Calculated properties

Experimentally, InP (F-43m) at ambient pressure has a volume of 25.41 Å³/atom (diffraction). WC gives zinc-blende InP (space group F-43m) (at 6 GPa) a V/N of 23.5 Å³ per atom.
PET-OMAD-S (machine-learned potential) gives cubic antiperovskite MgCNi₃ (at 12 GPa) a V/N of 10.1 Å³ per atom.
Experiment gives CdTe (F-43m) a volume of 34.01 Å³/atom (diffraction). LDA gives cadmium(II) telluride a V/N of 32.6 Å³ per atom.
PBEsol predicts that orthorhombic Hf₃SnO₈ (space group Immm, orthorhombic) has a V/N of 12.3 Å³ per atom.
Experimentally, unstrained GaAs (F-43m) has a volume of 22.59 Å³/atom (diffraction). PBEsol predicts that gallium monoarsenide (+1.5% biaxial strain in the (001) plane) has a V/N of 23.1 Å³ per atom.
r²SCAN predicts that Nb2AlC MAX phase (space group P63/mmc) has a V/N of 14.5 Å³ per atom.
EAM (force field) gives cubic Mo₃Ni (space group Pm-3m, cubic) a V/N of 15.8 Å³ per atom.
When CaC2 (P-1) is measured, the volume is 16.32 Å³/atom (diffraction). optB88-vdW gives tetragonal calcium dicarbide (space group I4/mmm, tetragonal) a V/N of 15.7 Å³ per atom.
Experimentally, NaBr (Fm-3m) has a volume of 26.64 Å³/atom (diffraction). rSCAN gives rock-salt sodium bromide (space group Fm-3m, cubic) a V/N of 26.3 Å³ per atom.
When WN (P-6m2) is measured, the volume is 10.23 Å³/atom (diffraction). PBE predicts that δ-WN (space group P-6m2) has a V/N of 10.4 Å³ per atom.
PBE predicts that A15 Ta₃Si (space group Pm-3n, cubic) has a V/N of 16.9 Å³ per atom.
Measurements on BaTe (Fm-3m) at ambient pressure find a volume of 42.62 Å³/atom (diffraction). PBE+D4 predicts that rock-salt barium monotelluride (at 3 GPa) has a V/N of 39.5 Å³ per atom.
Measurements on CuScO2 (P63/mmc) find a volume of 12.78 Å³/atom (200 K, diffraction). PET-OMat-S (machine-learned potential) gives hexagonal delafossite copper scandium oxide a V/N of 13.1 Å³ per atom.
LDA gives matlockite-type SrFBr (space group P4/nmm, tetragonal) a V/N of 20.2 Å³ per atom.
r²SCAN predicts that monoclinic WNbMo₂ (space group P2/m, monoclinic) has a V/N of 16.2 Å³ per atom.
Experiment gives unstrained NbC (Fm-3m) a volume of 11.16 Å³/atom (diffraction). RPBE predicts that cubic columbium carbide (+2.4% uniaxial strain along [110]) has a V/N of 11.6 Å³ per atom.